Calculated properties

At the DFT (LDA) level, AgAlSe₂ in P3m1 (biaxial ε_∥ = -0.5%, (0001) plane) shows a V/N of 20 Å³/atom. In experiments on unstrained AgAlSe2 (I-42d), the volume is 23.83 Å³/atom (diffraction).

According to r²SCAN+SOC, Cu₂LaNi₃ in P6/mmm (biaxial ε_∥ = +2.4%, (0001) plane) has a N(E) within ~0.2 eV of E_F of 0.560 states/eV per atom, an E_strain of 11.92 meV atom⁻¹ and a mean in-plane stress (negative in compression) of 5.284 GPa.

According to HSE12s, LaLiSTe in R-3m (+1.5% biaxial strain in the (10-10) plane) has a theoretical E_g^dir of 3.220 eV, an E_strain of 2.583 meV atom⁻¹ and a mean in-plane stress (negative in compression) of 0.980 GPa.

At the r²SCAN+D3(BJ) level, BrGaI₂ in Cm (at the lattice parameters of AlBrI₂) shows a lowest optical phonon frequency at Γ (imaginary shown as negative) of 34.67 cm-1.

At the DFT-r2SCAN level, Mg2AuRh in P4/mmm shows a N(E) within ~0.2 eV of E_F of 0.260 states/eV per atom, an isotropically averaged Drude plasma energy of 4.900 eV, a basal-plane Drude plasma energy ħω_p of 4.780 eV, an intraband plasma frequency ω_p (E ∥ c) of 5.131 eV, a direction-averaged resistivity scaling figure of merit (ρ_0λ) of 17.85 10⁻¹⁶ Ω m² and a resistivity–mean free path product in the basal plane of 20.86 10⁻¹⁶ Ω m².

At the r²SCAN+D3(BJ) level, Br₂GeY₂ in R3̄m shows a theoretical density of 4.742 g cm⁻³, a nearest-neighbor distance averaged over all atoms of 2.895 angstrom, a lattice parameter a of 4.116 angstrom, a c-axis lattice parameter of 29.37 angstrom and an average distance from the Ge site to its 6 nearest neighbors of 2.858 angstrom.

According to PET-MAD-S 1.6+D3(BJ) (machine-learned potential), ordered AlP₀.₅Sb₀.₅ in R3m (P = 1 GPa) has a lattice thermal conductivity at room temperature, averaged over x, y and z of 34.39 W/m-K, a κ_lat ⊥ c at room temperature of 37.05 W/m-K, a lattice thermal conductivity κ_L along c at room temperature of 29.07 W/m-K and a directionally averaged lattice thermal conductivity at room temperature without isotope scattering of 35.01 W/m-K.

At the DFT-PBEsol level, K₂Mg₃Na₂P₄Zn in Fmm2 (remark: doubtful) shows a static ε_r of 15.